When CsAgO (space group I4/mmm) (+1% biaxial strain in the (001) plane) is calculated with PET-MAD-S 1.6 (machine-learned potential) (remark: without LO-TO splitting), the highest-frequency Γ mode without LO–TO splitting is 485 cm-1. We ran GFN1-xTB (tight binding) on AsIn (+1% biaxial strain in the (001) plane) (remark: without LO-TO splitting) and found that its highest-frequency Γ mode without LO–TO splitting is 226 cm-1. When unstrained AsIn (zincblende, F-43m) is measured, the highest zone-centre phonon is 217.4 cm⁻¹ (300 K, polarized micro-Raman). We ran PBEsol on As2CdO6 (space group P-31m) (-0.75% biaxial strain in the (0001) plane) (remark: without LO-TO splitting) and found that its highest-frequency Γ mode without LO–TO splitting is 729 cm-1. When Li4WO4 (space group I4/m) is calculated with CHGNet 0.3.0 (machine-learned potential) (remark: without LO-TO splitting), the highest-frequency Γ mode without LO–TO splitting is 552 cm-1. We ran PBEsol on Hf2O6Sn (space group C222) (remark: without LO-TO splitting) and found that its highest-frequency Γ mode without LO–TO splitting is 952 cm-1. We ran MACE-MPA-0 (machine-learned potential) on GaO3Y (space group R-3c) (remark: without LO-TO splitting) and found that its highest-frequency Γ mode without LO–TO splitting is 684 cm-1. When BGe2Ta (space group P3m1) is calculated with r2SCAN (remark: without LO-TO splitting), the highest-frequency Γ mode without LO–TO splitting is 561 cm-1. When PtTi2Zn (space group P4/mmm) is calculated with MACE-MPA-0 (machine-learned potential) (remark: without LO-TO splitting), the highest-frequency Γ mode without LO–TO splitting is 223 cm-1.